compound; space group; system; theory; remark; result; experiment
galena (lead(II) sulfide); -; -; MACE-MPA-0 (machine-learned potential); -; volume 27.3 Å³/atom; volume = 25.91 Å³/atom (150 K, diffraction)
triclinic Ga3AlAsSb3; P1; neutral V_Ga (site 1 of 3), supercell size: 32 atoms, reference: pure elements; PBEsol; doubtful; formation energy 2.28 eV; -
tetragonal Ru3CoNi2Al6; I4/mmm; neutral Al_Ru (site 2 of 2), 24 atoms per supercell; LDA; -; density of states within about 0.4 eV of the Fermi level 0.373 states/eV per atom; -
tetragonal SrCo2Ga2; I4/mmm; (100) face, 4.1 Å thin film; LDA; doubtful; spin polarisation near the Fermi level -44.22 %; -
monoclinic Ge3SSeTe; Cm; (010) face, 7.9 Å thin film; PET-MAD-S 1.6 (machine-learned potential); -; surface energy 0.28 J/m2; -
VRu4Ge3; I4/mmm; neutral V-on-Ru antisite, 32-atom cell; r²SCAN+rVV10; -; "density of states within about 0.4 eV of the Fermi level 0.368 states/eV per atom; spin polarisation near the Fermi level 32.83 %; net spin moment of the cell 0.920 μB; largest spin moment on one atom 0.748 μB"; -
triclinic CuMnGaS3; P1; neutral V_S (next to 1 Cu, 1 Ga and 2 Mn), supercell size: 36 atoms, reference: pure elements; r2SCAN; -; formation energy 3.52 eV; -
cubic FeSeS; P213; (001) face, 8.3 Å thin film; TASK; -; electron affinity 3.78 eV; -
trigonal diiron silicide; P-3m1; Sb_Si, Sb doping level: 8.33%; PBEsol; -; "density of states within about 0.4 eV of the Fermi level 0.696 states/eV per atom; spin polarisation near the Fermi level 20.44 %; net spin moment of the cell 25.12 μB; largest spin moment on one atom 2.591 μB"; -
cubic Mn2FeGa; Fm-3m; neutral V_Ga, supercell size: 32 atoms, reference: pure elements; PET-OMat-S (machine-learned potential); -; formation energy 2.19 eV; -
tetragonal CeRuSi3; I4mm; -; r²SCAN+SOC; -; theoretical band gap 0.00 eV; band gap = 0 eV (a metal, no gap)
tetragonal Ti3PdNi2; P4/mmm; (101) face, 10.8 Å thin film; HSE06; -; density of states within about 0.2 eV of the Fermi level 0.582 states/eV per atom; -
Fr2RbNbTe4; I-42m; (100) surface, 13.8 Å film; HSE06; doubtful: the cells may differ in a second way, such as a distortion that only some of them made, so their differences needn't come from the stated change; ionization energy 5.22 eV; -
monoclinic SrCeI4; C2/c; (100) face, 4.2 Å thin film; PBEsol; -; "mean distance to the nearest neighbour 3.104 Å; distance between the film's outermost nuclei 3.659 Å; shortest distance between two atoms 3.081 Å"; -
orthorhombic V3GaC; Cmcm; (110) face, 11.3 Å thin film; HSE12; -; theoretical band gap 0.00 eV; -
trigonal YHBrI; P-3m1; freestanding sheet, 2L; r²SCAN+D3(BJ); -; electron affinity 2.84 eV; -